With r2SCAN + spin-orbit coupling, we obtain for electrons in CaBi2B4O10 (P-1) a Seebeck coefficient at 300 K (doping 1e+18 per cm³) of -652 μV/K, a Seebeck coefficient at 300 K (doping 1e+19 per cm³) of -454 μV/K, a Seebeck coefficient at 300 K (doping 1e+20 per cm³) of -259 μV/K and a Seebeck coefficient at 300 K (doping 1e+21 per cm³) of -78 μV/K.
With r2SCAN+rVV10, we obtain for Al2EuSe4 (Cccm) a rms displacement at 298 K (Eu, a) of 0.131 Å, a rms displacement at 298 K (Eu, b) of 0.107 Å, a rms displacement at 298 K (Eu, c) of 0.105 Å, a rms displacement at 298 K (Al, a) of 0.083 Å, a rms displacement at 298 K (Al, b) of 0.108 Å and a rms displacement at 298 K (Al, c) of 0.109 Å.
With r2SCAN+U, we obtain for RhCoCa2O6 (P-1) (remark: has imaginary modes) a most imaginary phonon frequency of -121 cm-1.
Calculations on Sc5Si3 (P6_3/mcm) with r2SCAN yield a volume of 19.6 Å³ per atom.
Calculations on Ta2BaK2O7 (I4/mmm) with r2SCAN yield a vibrational free energy (50 K) of 56 meV/atom, a vibrational free energy (100 K) of 54 meV/atom, a vibrational free energy (200 K) of 41 meV/atom, a vibrational free energy (298 K) of 21 meV/atom, a vibrational free energy (600 K) of -81 meV/atom and a vibrational free energy (1000 K) of -272 meV/atom.
As measured, MnSrO3 (cubic perovskite, Pm-3m) has an electronic permittivity of 7.6 (ceramic, 300 K, infrared reflectivity above the phonon frequencies). With HSE06, we obtain for low-temperature 4H-MnSrO3 an electronic permittivity of 5.32, a refractive index of 2.31, a birefringence of 0.304, a reflectance below the gap of 0.156 and an electronic polarisability of 8.23 Å³ per formula unit.
Calculations on holes in Cs3CdH5 (I4/mcm) with r2SCAN + spin-orbit coupling yield a Seebeck coefficient at 900 K (doping 1e+18 per cm³) of 628 μV/K, a Seebeck coefficient at 900 K (doping 1e+19 per cm³) of 430 μV/K, a Seebeck coefficient at 900 K (doping 1e+20 per cm³) of 238 μV/K and a Seebeck coefficient at 900 K (doping 1e+21 per cm³) of 77 μV/K.
With r2SCAN, we obtain for AuBiO3 (Pbcm) a static dielectric constant of 26.8.
With r2SCAN, we obtain for La4K5Si4O16F (I-4) (temp. 600 K) a lattice thermal conductivity (a) of 1.1 W/(m K), a lattice thermal conductivity (b) of 1.1 W/(m K) and a lattice thermal conductivity (c) of 1.4 W/(m K).
With r2SCAN + spin-orbit coupling, we obtain for CuGa2AsSe2 (I-4m2) (remark: The undoped crystal's own electrons and holes change the coefficient by 10 μV/K or more up to 10¹⁸ per cm³ at 300 K, up to 10¹⁹ at 600 K and up to 10²⁰ at 900 K, and the second set's often at heavier doping and lower temperature too. Those values, of which some even have their sign reversed, hang on the gap, and on giving electrons and holes the same relaxation time. r2SCAN usually makes a gap too narrow. HSE06 gives these bands a gap of 0.82 eV) a undoped carriers of each sign (300 K) of 9.5e+16 per cm³, a undoped carriers of each sign (600 K) of 1.7e+18 per cm³ and a undoped carriers of each sign (900 K) of 6.7e+18 per cm³.
With HSE06 + spin-orbit coupling, we obtain for electrons in BaMgSiO4 (P63) a Seebeck coefficient at 300 K (doping 1e+18 per cm³) of -391 μV/K, a Seebeck coefficient at 300 K (doping 1e+19 per cm³) of -204 μV/K and a Seebeck coefficient at 300 K (doping 1e+20 per cm³) of -70 μV/K.
Calculations on SrCa5Te6 (C2/m) with r2SCAN+rVV10 and r2SCAN yield a strongest infrared line of 158 cm-1, a strongest infrared line's intensity of 878 km/mol, a total infrared intensity of 2985 km/mol and a highest polar longitudinal frequency of 224 cm-1.
Calculations on Ca2YW2O12As (I4_1/a) (temp. 300 K) with r2SCAN yield a frequency below which heat is carried (50%) of 58 cm-1 and a frequency below which heat is carried (90%) of 252 cm-1.
Calculations on n-type carriers in ScAs3O9 (Cc) with r2SCAN + spin-orbit coupling yield a Seebeck coefficient at 600 K (doping 1e+18 per cm³) of -526 μV/K, a Seebeck coefficient at 600 K (doping 1e+19 per cm³) of -330 μV/K, a Seebeck coefficient at 600 K (doping 1e+20 per cm³) of -149 μV/K and a Seebeck coefficient at 600 K (doping 1e+21 per cm³) of -27 μV/K.
Calculations on RbTbSe2 (R-3m) with r2SCAN+rVV10 and r2SCAN yield a strongest infrared line of 125 cm-1, a strongest infrared line's intensity of 607 km/mol, a total infrared intensity of 749 km/mol and a highest polar longitudinal frequency of 202 cm-1.
With r2SCAN+U, we obtain for Cr2SrF6 (C2/m) (remark: without LO-TO splitting) a highest zone-center phonon of 487 cm⁻¹.
With r2SCAN+U, we obtain for TiGeMoO6 (P-31c) (at 600 K) a frequency below which heat is carried in 100 nm grains (50%) of 105 cm-1 and a frequency below which heat is carried in 100 nm grains (90%) of 285 cm-1.
With r2SCAN, we obtain for ordered Ga0.75Al0.25N (Pm) (temp. 300 K) a frequency below which heat is carried (50%) of 91 cm-1 and a frequency below which heat is carried (90%) of 188 cm-1.
With HSE06 + spin-orbit coupling, we obtain for n-type carriers in ScY3O6 (R-3) a highest power factor over relaxation time (with a coefficient of at least 100 microvolt per K, 300 K) of 3.1 ×10¹⁰ W/(m K² s) and a highest power factor over relaxation time (with a coefficient of at least 100 microvolt per K, 600 K) of 8.6 ×10¹⁰ W/(m K² s).
Calculations on kagome SnFe (P6/mmm) (temp. 600 K) with r2SCAN yield a frequency below which heat is carried (50%) of 66 cm-1 and a frequency below which heat is carried (90%) of 210 cm-1.
With r2SCAN+rVV10 and r2SCAN, we obtain for MgGaAlTe3Se (P1) (remark: signs depend on the cell's orientation) a piezoelectric stress coefficient (e21) of 0.02 C/m², a piezoelectric stress coefficient (e22) of -0.03 C/m², a piezoelectric stress coefficient (e23) of -0.01 C/m², a piezoelectric stress coefficient (e24) of 0.02 C/m², a piezoelectric stress coefficient (e25) of 0.09 C/m² and a piezoelectric stress coefficient (e26) of 0.00 C/m².
With r2SCAN+U, we obtain for Cr2AlGaO6 (R3) a calculated non-polar reference's band gap of 2.45 eV.
With r2SCAN, we obtain for scheelite-type ZnCaF4 (temp. 300 K) a cubic forces at classical thermal displacements percent of harmonic of 24, a four phonon percent of heat carrying phonons scattering of 20 and a tunnelling percent of conductivity of 28.
With r2SCAN, we obtain for Cr2AgS4 (Fd-3m) a mean on site force constant (Ag) of 84 N/m, a mean on site force constant (Cr) of 143 N/m and a mean on site force constant (S) of 135 N/m.
With r2SCAN+rVV10, we obtain for AlAsO3 (R-3) (at 600 K) a cubic forces at classical thermal displacements percent of harmonic of 18, a four phonon percent of heat carrying phonons scattering of 4 and a tunnelling percent of conductivity of 4.
Calculations on FeP2O6 (C2/c) with r2SCAN+U yield an energy above hull of 0.0 meV/atom and a density of 3.24 g/cm³.
With r2SCAN, we obtain for monoclinic CuF2 (P2_1/c) a magnetic moment of 0.00 μB per atom.
Calculations on Pd3K2S4 (Fddd) with r2SCAN yield a highest polar longitudinal frequency of 315 cm-1.
Calculations on n-type carriers in normal spinel ZnLi2Cl4 with HSE06 + spin-orbit coupling yield a highest power factor over relaxation time (300 K) of 3.5 ×10¹⁰ W/(m K² s), a highest power factor over relaxation time (600 K) of 12 ×10¹⁰ W/(m K² s) and a highest power factor over relaxation time (900 K) of 23 ×10¹⁰ W/(m K² s).
Calculations on cubic YOF (F-43m) with r2SCAN (remark: signs depend on the cell's orientation) yield a second-harmonic coefficient (d14) of 5.79 pm/V.
With r2SCAN and PBEsol+U, we obtain for YCu7O12 (Im-3) a highest polar longitudinal frequency of 632 cm-1.
With r2SCAN and r2SCAN+rVV10, we obtain for beta-HfNI a static dielectric constant of 11.0.